First-principles data

rev-vdW-DF2 predicts that BiSb$_{3}$Se$_{2}$Te$_{4}$ [R3m] (remark: doubtful: the gap is so narrow that the bands may be crossed or inverted) has a theoretical E$_{g}$ (direct) of 0.111 eV.
PBE0 predicts that Zn$_{6}$SSe$_{5}$ [Cm] has a theoretical E$_{g}$ (direct) of 3.057 eV.
PBE0@PBE predicts that In$_{2}$PAs [P3m1] has a theoretical E$_{g}$ (direct) of 1.373 eV.
PBE+D3 predicts that InGa$_{2}$AlO$_{6}$ [R3] has a theoretical E$_{g}$ (direct) of 2.568 eV.
As measured, unstrained SnSe2 (CdI2 type (C6), P-3m1) has a smallest direct gap of 1.62 eV (direct transition, optical absorption). HSE06@PBE gives 1T-stannic selenide (-2.25% uniaxial deformation along [1-100]) a theoretical E$_{g}$ (direct) of 1.688 eV.
rev-vdW-DF2 predicts that CdSnO$_{2}$ [P2$_{1}$/m] has a theoretical E$_{g}$ (direct) of 1.114 eV.
r²SCAN+rVV10 gives MoSeTe [P3m1] a theoretical E$_{g}$ (direct) of 0.732 eV.
Experiment gives SiO2 (P42/mnm) an optical gap of 8.75 eV (single crystal, 290 K, optical absorption threshold). DFT (LDA) predicts that α-cristobalite silicon(IV) oxide has a theoretical E$_{g}$ (direct) of 6.979 eV.
DFT-r2SCAN gives a nanosheet of SnSiS$_{2}$Se$_{2}$ a theoretical E$_{g}$ (direct) of 0.961 eV.
As measured, Ga2AlN3 (alloy, P63mc) has a band gap of 4.09 eV (film, photoluminescence peak). B3LYP predicts that Ga$_{2}$AlN$_{3}$ [P3m1] (-1.5% uniaxial deformation along [11-20]) has a theoretical E$_{g}$ (direct) of 4.257 eV.
As measured, unstrained V2O5 (Pmmn) has a smallest direct gap of 2.3 eV (powder, diffuse reflectance). DFT (LDA) gives divanadium pentoxide [C2/c] (with the lattice vectors of Ta$_{2}$O$_{5}$) a theoretical E$_{g}$ (direct) of 1.544 eV.
TPSS gives a sheet of InGaS2 (on the lattice of InGaSe2) a theoretical E$_{g}$ (direct) of 1.357 eV.
Experiment gives unstrained YbMg2Bi2 (P-3m1) a band gap of 0.3 eV (powder, thermal gap from Arrhenius fit of intrinsic resistivity). DFT-HSE06 gives YbMg2Bi2 [P-3m1] (-2.4% biaxial strain in the (0001) plane) (remark: 4f levels left out) a theoretical E$_{g}$ (direct) of 1.078 eV.
DFT-PBEsol gives rubidium hexaiodostannate(IV) [Fm-3m] (remark: doubtful: the gap is so narrow that the bands may be crossed or inverted) a theoretical E$_{g}$ (direct) of 0.030 eV.
HSE06@PBE gives In2AlSb3 [C2221] (on the lattice of Ga2AlSb3) a theoretical E$_{g}$ (direct) of 1.535 eV.
PW91 gives a sheet of Bi2Te2S a theoretical E$_{g}$ (direct) of 1.206 eV.